DFT results

Be8CoIrAl2 (P-4m2, tetragonal), under an applied pressure of 6 GPa by HSE06 hybrid DFT → V/N 8.7 A^3/atom
SnHg3S4 (P-43m), -1% biaxial strain in the (001) plane by PET-OMAD-S+D3(BJ) (machine-learned potential) → V/N 26.3 A^3/atom
Sr3N2 (C2/m), +1.5% uniaxial strain along [100] by PET-OMat-S (machine-learned potential) (remark: doubtful: it relaxed to a cell whose proportions differ from the given one's by over 8%) → V/N 23.1 A^3/atom
SrTe3 (P-42_1m, tetragonal) by r2SCAN+D3(BJ) → V/N 32.4 A^3/atom
LiNbO3-type ZnGeO3 (R3c), at 3 GPa by DFT-LDA → V/N 9.3 A^3/atom
lead telluride (P6_3/mmc, hexagonal), NiAs-type before relaxation by DFT-LDA → V/N 32.7 A^3/atom [lab value: PbTe (Fm-3m): volume = 33.61 Å³/atom (298 K, diffraction)]
In3Al2B2N7 (I4mm, tetragonal) by r2SCAN meta-GGA → V/N 10.4 A^3/atom
Rb2SnClBr5 (I4mm, tetragonal) by vdW-DF → V/N 37.0 A^3/atom
W3Au (Pm-3n), -1.6% uniaxial strain along [111] by r2SCAN+SOC → V/N 16.0 A^3/atom
CaLaZn (I4mm, tetragonal), -0.8% strain applied along the [100] axis by r2SCAN meta-GGA → V/N 30.6 A^3/atom
Ca3LaS4 (Cmmm, orthorhombic) by r2SCAN meta-GGA → V/N 23.8 A^3/atom
Ta7Co (Pm-3) by OFR2 → V/N 17.1 A^3/atom
Co6N (P-31m, trigonal), in the ferromagnetic phase by DFT (PBEsol) → V/N 9.8 A^3/atom
Sn3SeTe2 (P-3m1), P-3m1 order with 17% unlike pairs by r2SCAN meta-GGA → V/N 30.5 A^3/atom
ZnV2O4 (I4_1/amd, tetragonal), under an applied pressure of 4 GPa by PET-OMat-S (machine-learned potential) → V/N 11.0 A^3/atom [lab value: ZnV2O4 (Fd-3m) at ambient pressure: volume = 10.62 Å³/atom (diffraction)]
Ta3PbC (Cmcm, orthorhombic) by HSE06 hybrid DFT → V/N 16.9 A^3/atom
FePt3 (P4/mmm, tetragonal) by rSCAN (remark: not the ground state) → V/N 14.6 A^3/atom [lab value: FePt3 (Pm-3m): volume = 14.42 Å³/atom (diffraction)]
KAuH3 (I4/mmm, tetragonal) by r2SCAN meta-GGA → V/N 14.3 A^3/atom
CrFe3 (Pm-3n, cubic) by DFT (PBEsol) (remark: doubtful) → V/N 11.1 A^3/atom
PdV7Ge4 (P-3m1) by MACE-MPA-0 (machine-learned potential) → V/N 13.8 A^3/atom
Cs6OSe2 (P-3m1, trigonal), under an applied pressure of 0.5 GPa by r2SCAN meta-GGA → V/N 37.8 A^3/atom
alpha-cesium perrhenate (I4_1/amd, tetragonal), under an applied pressure of 6 GPa by PET-OMat-S (machine-learned potential) → V/N 18.6 A^3/atom
Cr2Rh3Cu (P4/mmm, tetragonal) by SevenNet-0 (machine-learned potential) → V/N 13.2 A^3/atom
bismuth telluride (P-3m1, trigonal) by HSE06+D3 → V/N 35.6 A^3/atom [lab value: Bi2Te3 (R-3m): volume = 33.87 Å³/atom (diffraction)]